DFT results

formula  symmetry  system  theory  remark  result  experiment
monoclinic NaZrAsO₅  C2/c  -  HSE06  -  mean electron mass 0.56 m_e  -
tetragonal Ni₂PtMn  P4/mmm  -  optB88-vdW  -  volume 13 Å³/atom  -
hexagonal ZrZnIn  P6₃/mmc  -  HISS  -  density of states within about 0.2 eV of the Fermi level 0.728 states/eV per atom  -
tetragonal Zr₂FeRh  P4/mmm  -  GAM  without LO-TO splitting  top optical phonon 209 cm-1  -
rhombohedral CdIn₂SiO₆  R3  -  B3LYP  -  theoretical band gap 3.4 eV  -
rhombohedral Sn₂Cd₃Se₂Te₃  R3m  -  PBEsol  -  energy of formation -0.3 eV/atom  -
AuSn2  C2/c  -  PBEsol  -  density of states within about 0.2 eV of the Fermi level 0.415 states/eV per atom; Drude plasma energy (mean over directions) 7.395 eV; resistivity times mean free path, ρλ (mean over directions) 10.34 10⁻¹⁶ Ω m²  -
monoclinic Ba₄SiGeS₄Se₄  Pm  +1.5% axial strain in the [010] direction  r2SCAN  -  energy relative to the unstrained cell 1.040 meV/atom; uniaxial stress, positive in tension 0.731 GPa  -
monoclinic Sr₆In₂GaSi₃  C2  -  r2SCAN+SOC  -  theoretical band gap 0.0 eV  -
trigonal magnesium orthosilicate  P-3m1  -1.2% axial strain in the [1-100] direction  SevenNet-l3i5 (machine-learned potential)  -  energy relative to the unstrained cell 0.620 meV/atom; uniaxial stress, positive in tension -1.559 GPa  -
ZnS  P63mc  +2% biaxial strain in the (0001) plane  r2SCAN  -  lattice constant a 3.886 Å; lattice constant c 49.21 Å; density 4.022 g/cm³; mean distance to the nearest neighbour 2.339 Å; shortest distance from Zn to its first shell of neighbours 2.339 Å; longest distance from Zn to its first shell of neighbours 2.363 Å  unstrained ZnS (16-layer polytype, P63mc): a = 3.82, c = 50.08 Å (diffraction); unstrained ZnS (β, hexagonal 6mm, P63mc): density 4.1 g/cm³ (single crystal)
orthorhombic zirconium disilicide  Cmcm  -1.5% axial strain in the [100] direction  PET-OMat-S (machine-learned potential)  -  volume 17 Å³/atom  unstrained ZrSi2 (Cmcm): volume 16.71 Å³/atom (diffraction)